KHgAs3O6 (space group R3) / HSE06@PBE / theoretical band gap 2.74 eV
ScNbO4 (space group P-4m2) / HSE03 / theoretical band gap 2.98 eV [lab value: ScNbO4 (monoclinic wolframite-type, P2/c): band gap 4.8 eV (powder, UV-vis diffuse reflectance)]
Ga2AlP3 (space group C222), +1.5% biaxial strain in the (010) plane / DFT-PBE / theoretical band gap 1.47 eV
Sr2PbZrO6 (space group P4/mmm) / HSE06@PBE / theoretical band gap 1.93 eV
tantalum(IV) carbide (space group P$\bar{6}$2m, #189) / DFT (LDA) / theoretical band gap 0.00 eV
ordered AlAs$_{0.5}$Sb$_{0.5}$ (space group R3m, #160) / DFT-PBE / theoretical band gap 0.46 eV
AuAlH4 (space group Cmmm), on the lattice of AuGaH4 / DFT-PBE / theoretical band gap 0.00 eV
thorium hexaboride (space group Pm$\bar{3}$m, #221), (001) biaxial strain, ε = +1.6% / DFT (r2SCAN) / theoretical band gap 0.00 eV [lab value: unstrained ThB6 (CaB6 type, Pm-3m): band gap 0 eV (a metal, no gap)]
Mn$_{6}$ZnGeC$_{2}$ (space group P4/mmm, #123) / DFT-PBEsol / theoretical band gap 0.00 eV
ordered SnS$_{0.5}$Se$_{1.5}$ (space group P$\bar{3}$m1, #164) / PBE0@PBE / theoretical band gap 1.79 eV
In2GaAlN4 (space group P3m1), at 3 GPa / revPBE / theoretical band gap 0.64 eV
W$_{2}$MoSi$_{6}$ (space group C222, #21) / HSE03 / theoretical band gap 0.18 eV
ordered Mg$_{0.2}$Hg$_{0.6}$Zn$_{0.2}$Te (space group Imm2, #44), (100) biaxial strain, ε = -1.5% / PBE+D4 (remark: doubtful: the gap is so narrow that the bands may be crossed or inverted) / theoretical band gap 0.14 eV
In2SeS, sheet, +4% uniaxial strain in its plane, at right angles to a shortest lattice vector / DFT (r2SCAN) / theoretical band gap 1.77 eV
LuAuSn (space group F$\bar{4}$3m, #216), uniaxially strained by -0.8% along [001] / PW91 / theoretical band gap 0.00 eV
CoAs3 (space group Im-3), on the lattice of CoP3 / PW91 / theoretical band gap 0.17 eV [lab value: unstrained CoAs3 (skutterudite, Im-3): band gap 0.25 eV (approximate)]
SnGeBi$_{2}$Te$_{5}$ (space group P1, #1), ordering with P1 symmetry, 44% of pairs unlike / DFT-PBE (remark: doubtful) / theoretical band gap 0.20 eV
ordered Sc$_{0.5}$Al$_{0.5}$N (space group P3m1, #156), keeping the InAlN$_{2}$ lattice / DFT-PBEsol / theoretical band gap 2.85 eV
LaTaP$_{2}$Br$_{2}$ (space group R$\bar{3}$m, #166), keeping the LaTaP$_{2}$Cl$_{2}$ lattice / DFT (r2SCAN) (remark: doubtful: so small a gap may close between the k-points) / theoretical band gap 0.10 eV
InGaSSe (space group P3m1), +3.6% biaxial strain in the (0001) plane / HSE06@PBE / theoretical band gap 0.00 eV
SnSi2GeO8 (space group C2), +3.6% uniaxial strain along [010] / hybrid DFT (HSE06) / theoretical band gap 5.31 eV
HfZrO4 (space group P-4m2), +1.2% uniaxial strain along [001] / HSE06@PBE / theoretical band gap 6.35 eV
cubic calcium titanium trioxide (space group Pm$\bar{3}$m, #221) / GW (G₀W₀@PBE) / theoretical band gap 3.37 eV [lab value: CaTiO3 (Pnma): band gap 3.3 eV (powder, diffuse reflectance)]
ordered Ga$_{0.5}$Al$_{0.5}$As$_{0.5}$Sb$_{0.5}$ (space group P3m1, #156), (0001) biaxial strain, ε = -1.5% / PBE0 (remark: doubtful: the run may have ended in a false, metastable or unconverged electronic or spin state) / theoretical band gap 0.48 eV